{"formula": "alpha-germanium monotelluride", "case": "-2% biaxial strain in the (0001) plane", "expt.": "unstrained GeTe (Fm-3m): volume 27.16 Å³/atom (diffraction)", "xc": "PBEsol", "atomic volume [Å³/atom]": 26}
{"formula": "KF (potassium fluoride)", "sg": "Fm-3m, cubic", "expt.": "volume 19.11 Å³/atom (diffraction)", "xc": "PBEsol", "atomic volume [Å³/atom]": 18}
{"formula": "YNi2B2C (yttrium nickel borocarbide)", "sg": "I4/mmm, tetragonal", "case": "-3% biaxial strain in the (001) plane", "xc": "r2SCAN", "atomic volume [Å³/atom]": 10}
{"formula": "AlBN2", "sg": "P-4m2", "case": "-2% biaxial strain in the (110) plane", "xc": "r2SCAN", "atomic volume [Å³/atom]": 8}